Computed values

Task: estimate the r²SCAN+rVV10 result for MoSeTe (Imm2).
Answer: length of lattice vector a 3.422 Å, lattice parameter b 27.59 Å, unit-cell parameter c 5.908 Å, density ρ 7.205 g/cc, mean nearest-neighbour (NN) spacing 2.591 Å and average interlayer spacing 6.897 Å

Task: estimate the r2SCAN result for the Ti5Te4(101) surface (I4/m) (10.3 Å thick film).
Answer: electronic density of states near the Fermi level (within about 0.2 eV) 0.869 states/eV per atom

Task: estimate the r²SCAN+rVV10+SOC result for Ca_La in LaFeIrSi2 (I-4m2) (1 of 5 replaced).
Answer: electronic density of states near the Fermi level (within about 0.4 eV) 0.506 states/eV per atom

Task: estimate the HSEsol result for the SrAu2Sn2(010) surface (P21/m) (9.2 Å thick film) (remark: doubtful: it includes the strain energy of another functional's geometry).
Answer: surface energy σ 0.8 J/m^2

Task: estimate the r²SCAN+D3(BJ) result for VAl2Cl8 (C2/c).
Answer: max. atomic spin moment m_s 2.608 μ_B

Task: estimate the MS-PBEl result for the ordered AlP0.75As0.25(11-20) surface (P3m1) (7.8 Å thick film).
Answer: computed E_g 2.1 eV

Task: estimate the MACE-MPA-0 (machine-learned potential) result for Mo2CoNi3Si6 (Pm).
Answer: shear modulus (VRH average) 56.89 GPa, Hill-averaged Young's modulus 154.1 GPa, maximum zone-centre vibrational frequency of the computational cell 392.7 cm⁻¹, excess enthalpy over a mechanical mixture of R3m MoNi2Si3 and R3m MoCo2Si3 -13.93 meV per atom, ν_VRH 0.354 and longitudinal acoustic velocity (polycrystalline average) 6.458 km s⁻¹

Task: estimate the HSEsol result for V_W^{0} in MnWO4 (manganese tungstate) (Cmcm) (36-atom supercell) (remark: not the ground state; doubtful).
Answer: computed widest gap in the density of states around E_F 1.647 eV, computed energy separation between the highest filled and lowest empty states 1.647 eV, total magnetization of the cell 26 μ_B and max. atomic spin moment m_s 4.384 μ_B

Q: What does HSE12s give for the ScZrN2(11-20) surface (R-3m) (4.8 Å thick film) (remark: doubtful: it includes the strain energy of another functional's geometry)?
A: The surface energy σ is 3.2 J/m^2.

Q: What does r²SCAN+rVV10 give for Sc_Pt^{0} in Sc4Pt2PdAg (R-3m) (32-atom supercell)?
A: The electronic density of states near the Fermi level (within about 0.4 eV) is 0.732 states/eV per atom.

Q: What does optB88-vdW give for Ge_Al (site 2 of 4) in In3GaAl4P8 (P3m1) (1 of 12 replaced) (remark: doubtful)?
A: The total magnetization of the cell is 0.221 μ_B and the max. atomic spin moment m_s is 0.037 μ_B.

Q: What does r2SCAN give for the Hf2V2C3(001) surface (C2/m) (5.0 Å thick film)?
A: The electronic density of states near the Fermi level (within about 0.2 eV) is 0.876 states/eV per atom.

Task: estimate the HSE06 result for ordered In0.5Al0.5P (Aem2).
Answer: computed widest gap in the density of states around E_F 2.244 eV and computed energy separation between the highest filled and lowest empty states 2.244 eV
As measured, In0.5Al0.5P (zincblende random alloy, F-43m) has a smallest direct gap of 2.6 eV (film, low-temperature optical absorption).

Q: What does PBEsol give for Cd_Sb in Hf2Sb (I4/mmm) (1 of 16 replaced)?
A: The ΔE_sub is 1.4 eV.

Q: What does LMBJ give for Fe substituting for Ru in CaMgRuH6 (F-43m) (1 in 4)?
A: The computed widest gap in the density of states around E_F is 2.872 eV and the computed energy separation between the highest filled and lowest empty states is 2.872 eV.

Q: What does r²SCAN+D3(BJ) give for a 2D sheet of SbSeCl (R-3m) (5L)?
A: The computed E_g is 1.0 eV.